crystal, symmetry, case, theory, remark, result, measured
CsYV₂O₆, #123, -, PET-OMat-S (machine-learned potential), -, bulk modulus B 161 GPa, -
Al₅Co₂MnPtAu, #6, fixed Al₅Co₂MnPtNi cell, TPSS, -, magnetic moment per atom 0.20 Bohr magnetons per atom, -
Fe₃AsO₇, #160, "AFM, alternating (0001) planes", DFT (PBE), -, largest on-site spin moment 3.757 Bohr magnetons, -
MgMn₃Te₄, #115, -, DFT (PBEsol), -, largest on-site spin moment 4.043 Bohr magnetons, -
Sr6Ru2ZnO12, C2/m, at 6 GPa, PET-OMat-S+D3(BJ) (machine-learned potential), -, atomic volume 13.3 Å³ per atom, -
Li₂Pt, #191, -, DFT (PBEsol), -, average Fermi velocity 8.089 10⁵ m/s; Voigt–Reuss–Hill shear modulus 32.81 GPa; aggregate Young's modulus Y (VRH) 85.65 GPa; elastic constant C11 103.8 GPa; elastic constant C12 36.68 GPa; elastic constant C13 42.71 GPa, -
zinc blende SiGe, -, -, PET-MAD-S 1.6 (machine-learned potential), -, atomic volume 21.4 Å³ per atom, -
Ta₃SnTe₆, #193, -, MACE-MPA-0 (machine-learned potential), -, elastic constant C44 16.70 GPa; νH 0.239; isotropic aggregate VP 2.808 km s⁻¹; S-wave velocity of the polycrystalline material 1.645 km s⁻¹; θD from the mean sound velocity 175.4 K, -
L12 YAl3, Pm-3m, -, DFT (r2SCAN), -, N(E) within ~0.2 eV of EF 0.279 states/eV per atom; average Fermi velocity 8.709 10⁵ m/s; Voigt–Reuss–Hill shear modulus 69.05 GPa; aggregate Young's modulus Y (VRH) 161.6 GPa; elastic constant C11 171.5 GPa; elastic constant C12 36.66 GPa, -
GeSi2N4, Pm, -, PET-OMat-S (machine-learned potential), -, atomic volume 11.3 Å³ per atom, -
ε-FeSi, P213, -, MACE-MPA-0 (machine-learned potential), -, atomic volume 10.7 Å³ per atom, -
MnCoPt6, P4/mmm, -, DFT-LDA, -, N(E) within ~0.2 eV of EF 1.368 states/eV per atom; spin polarization near the Fermi level -26.93 %; largest on-site spin moment 3.544 Bohr magnetons, -
AgO (silver monoxide), #131, -, DFT (PBEsol), -, cell length a 3.227 Å; unit-cell edge length c 5.477 Å; crystal density 7.214 g/cc; ⟨dNN⟩ 2.116 Å; shortest bond length from O to its first coordination sphere 2.116 Å; longest O bond length in the first coordination shell 2.116 Å, AgO (P21/c): density = 7.483 g/cm³ (298 K)
CaZnSeTe, #156, -, LDA+SOC, -, calculated VBM–CBM gap 1.04 eV, -
InGaSe2, R3m, -, DFT-LDA, doubtful: the gap is so narrow that the bands may be inverted, conduction-band effective mass 0.05 m₀, -
InGaN2, Cm, -, DFT (PBE), doubtful: it includes the strain energy of another functional's geometry, formation energy -0.13 eV per atom, -
Pb₄SSeTe₂, #10, -, PET-OMat-S (machine-learned potential), -, Voigt–Reuss–Hill shear modulus 21.60 GPa; aggregate Young's modulus Y (VRH) 55.51 GPa; νH 0.285; isotropic aggregate VP 3.038 km s⁻¹; S-wave velocity of the polycrystalline material 1.666 km s⁻¹; θD from the mean sound velocity 174.4 K, -
monoclinic sodium hydroxide, #11, +1.5% (010) biaxial strain, DFT (PBEsol), -, cell length a 3.458 Å; unit cell dimension b 3.354 Å; unit-cell edge length c 5.740 Å; crystal density 2.086 g/cc; ⟨dNN⟩ 1.421 Å; shortest bond length from H to its first coordination sphere 0.978 Å, unstrained NaOH (Cmcm): density = 2.03 g/cm³
KSr₂AsI₂, #187, -, DFT (PBEsol), -, lowest zone-centre optic mode frequency (negative when imaginary) 44.39 1/cm, -
NbPbS2, P63/mmc, -, DFT (r2SCAN), -, formation energy -1.06 eV per atom, -
MoW₃, #40, -, DFT (PBEsol), -, formation energy 0.09 eV per atom, -
TiTaMoAl, F-43m, -, EAM (force field), -, Voigt–Reuss–Hill shear modulus 41.35 GPa; aggregate Young's modulus Y (VRH) 112.5 GPa; elastic constant C11 162.3 GPa; elastic constant C12 121.2 GPa; elastic constant C44 65.79 GPa; νH 0.361, -
wurtzite CdO, P63mc, -, DFT (r2SCAN), -, atomic volume 16.3 Å³ per atom, CdO (Fm-3m): volume = 12.95 Å³/atom (diffraction)
In₄GaSb₅, #44, -, DFT (PBE), -, atomic volume 35.1 Å³ per atom, -